Simulation summary

monoclinic Al2Ca2SiO7 (P2_1) by r²SCAN => gap slope with pressure 31.5 meV/GPa, calculated gap slope with log volume -3.40 eV, calculated least direct gap slope with log volume -3.75 eV, hydrostatic bulk modulus 108 GPa; vs expt.: Al2Ca2SiO7 (alloy, P-421m): bulk modulus 106.1 GPa (synchrotron X-ray diffraction)
tetragonal AlInZnTe4 (I-4) by r²SCAN+rVV10 => gap slope with pressure -67.1 meV/GPa, calculated gap slope with log volume 2.33 eV, hydrostatic bulk modulus 34.8 GPa
orthorhombic VMgO3 (Pnma) by r²SCAN+U => gap slope with pressure -7.9 meV/GPa, calculated gap slope with log volume 1.54 eV, log moment slope with log volume 0.53, hydrostatic bulk modulus 195 GPa
Ga2TiO5 (C2/c) by r²SCAN => gap slope with pressure 6.1 meV/GPa, calculated gap slope with log volume -1.33 eV, calculated least direct gap slope with log volume -1.33 eV, hydrostatic bulk modulus 217 GPa
monoclinic ScRbGeSe3 (P2_1/m) by r²SCAN+rVV10 => gap slope with pressure 11.3 meV/GPa, calculated gap slope with log volume -0.33 eV, calculated least direct gap slope with log volume -0.59 eV, hydrostatic bulk modulus 29.2 GPa
BaBi2Al4O12 (I4/m) by r²SCAN => gap slope with pressure 34.0 meV/GPa, calculated gap slope with log volume -4.86 eV, calculated least direct gap slope with log volume -4.86 eV, hydrostatic bulk modulus 143 GPa
TaAsO4 (P-1) by r²SCAN => gap slope with pressure -3.0 meV/GPa, calculated gap slope with log volume 0.17 eV, hydrostatic bulk modulus 55.7 GPa
tetragonal TiZr3Ba4O12 (I4mm) by r²SCAN => gap slope with pressure 14.4 meV/GPa, calculated gap slope with log volume -2.23 eV, hydrostatic bulk modulus 154 GPa
orthorhombic AlCsCl4 (Pnma) by r²SCAN+rVV10 => gap slope with pressure 120 meV/GPa, calculated gap slope with log volume -1.61 eV, calculated least direct gap slope with log volume -1.61 eV, hydrostatic bulk modulus 13.4 GPa
double perovskite RuYbBa2O6 by r²SCAN => gap slope with pressure 18.9 meV/GPa, calculated gap slope with log volume -2.86 eV, calculated least direct gap slope with log volume -2.91 eV, log moment slope with log volume 0.08, hydrostatic bulk modulus 152 GPa
triclinic C16H28Cu4I4N4O2S2 (P-1) by r²SCAN+rVV10 => gap slope with pressure 33.1 meV/GPa, calculated gap slope with log volume -0.45 eV, calculated least direct gap slope with log volume -0.63 eV, hydrostatic bulk modulus 13.5 GPa
hexagonal NdCsO2 (P6_3/mmc) by r²SCAN (remark: 4f levels left out) => gap slope with pressure 10.5 meV/GPa, calculated gap slope with log volume -0.79 eV, calculated least direct gap slope with log volume -0.65 eV, hydrostatic bulk modulus 75.2 GPa